Calculated properties

Cs2Pt3Se4 [Fmmm]; HSE06, with r²SCAN's spin-orbit correction; calculated band gap in the cell 2.24 eV
Hg₂MgSe₃ [Imm2]; HSE06, with r²SCAN's spin-orbit correction; calculated band gap in the cell 0.85 eV
Nb₆LiCl₁₉ [Pmma]; HSE06, with r²SCAN's spin-orbit correction; calculated band gap in the cell 1.68 eV
AlCuGeTe₄ [I4̄], light: sun, lifetime: 1, gap: G0W0, bands: semilocal; G0W0 from r²SCAN, with r²SCAN's spin-orbit correction; calculated band gap in the cell 0.63 eV
Li2CdSiS4 [Pmn21]; HSE06, with r²SCAN's spin-orbit correction; calculated band gap in the cell 3.87 eV [measured: band gap = 3.76 eV (orthorhombic)]
zinc-blende Ge₀.₅Si₀.₅, light: lamp, lifetime: 3.6, gap: HSE06, bands: semilocal; HSE06, with r²SCAN's spin-orbit correction; calculated band gap in the cell 1.03 eV [measured: Ge0.5Si0.5 (alloy, amorphous): optical gap = 1.45 eV (film, hydrogenated a-Si,Ge:H, about 50 at.% Ge, glow discharge, Tauc plot)]
FeSi-type osmium monosilicide; HSE06, with r²SCAN's spin-orbit correction; calculated band gap in the cell 0.82 eV [measured: band gap = 0.34 eV (direct)]
Bi₂Sr₅Te₂S₆ [P3̄m1], light: sun, lifetime: 1, gap: G0W0, bands: semilocal; G0W0 from r²SCAN, with r²SCAN's spin-orbit correction; calculated band gap in the cell 0.92 eV
ZrSnO3 [R-3]; HSE06, with r²SCAN's spin-orbit correction; calculated band gap in the cell 2.80 eV
Sr3Si2As4 [C2/c]; HSE06, with r²SCAN's spin-orbit correction; calculated band gap in the cell 1.52 eV
chalcopyrite cadmium silicon arsenide, light: sun, lifetime: 1, gap: HSE06, bands: semilocal; HSE06, with r²SCAN's spin-orbit correction; calculated band gap in the cell 1.39 eV [measured: band gap = 1.55 eV]
holmium(III) sulfide (Ho₂S₃) [Pnma], light: sun, lifetime: 1, gap: HSE06, bands: semilocal, shift: 0.33; HSE06, with a shift set by hand (remark: with an input set by hand; 4f levels left out); calculated band gap in the cell 1.50 eV [measured: Ho2S3 (monoclinic, P21/m): band gap = 2.58 eV]
MgNdAsO [P4/nmm]; HSE06, without spin-orbit coupling (remark: 4f levels left out); calculated band gap in the cell 1.86 eV
ordered Ge₀.₃₁₂₅Si₀.₆₈₇₅ [P1]; HSE06, with r²SCAN's spin-orbit correction; calculated band gap in the cell 1.04 eV
LiSi₂N₃ [Cmc2₁]; HSE06, without spin-orbit coupling; calculated band gap in the cell 6.50 eV [measured: optical gap = 6.4 eV (the energy of exciton creation, at an unstated temperature, by diffuse reflectance)]
neodymium(III) sulfide (Nd₂S₃) [Pnma]; HSE06, without spin-orbit coupling (remark: 4f levels left out); calculated band gap in the cell 1.39 eV [measured: Nd2S3 (phase not stated): band gap = 2.7 eV]
SbAsSe3 [Pnma]; HSE06, with r²SCAN's spin-orbit correction; calculated band gap in the cell 0.89 eV
Cd₃Te₂Se [Cc]; HSE06, with r²SCAN's spin-orbit correction; calculated band gap in the cell 1.20 eV
MgGeAs2 [I-42d]; HSE06, with r²SCAN's spin-orbit correction; calculated band gap in the cell 1.52 eV
Ga₂MgGeN₄ [Pmn2₁], light: 520, lifetime: 1, gap: HSE06, bands: semilocal; HSE06, with r²SCAN's spin-orbit correction; calculated band gap in the cell 3.67 eV
SnIn₂ZnO₆ [R3]; HSE06, with r²SCAN's spin-orbit correction; calculated band gap in the cell 3.02 eV
As₂TeSe₂ [P2₁/c], light: 638, lifetime: 1, gap: HSE06, bands: semilocal; HSE06, with r²SCAN's spin-orbit correction; calculated band gap in the cell 1.62 eV [measured: As2TeSe2 (amorphous): optical gap = 1.0 eV (298 K, photon energy where absorption coefficient is about 8 cm-1, optical transmission)]
wurtzite-derived orthorhombic zinc tin nitride [Pna2₁], light: lamp, lifetime: 1, gap: HSE06, bands: semilocal, shift: -0.14; HSE06, with r²SCAN's spin-orbit correction and a shift set by hand (remark: with an input set by hand); calculated band gap in the cell 1.22 eV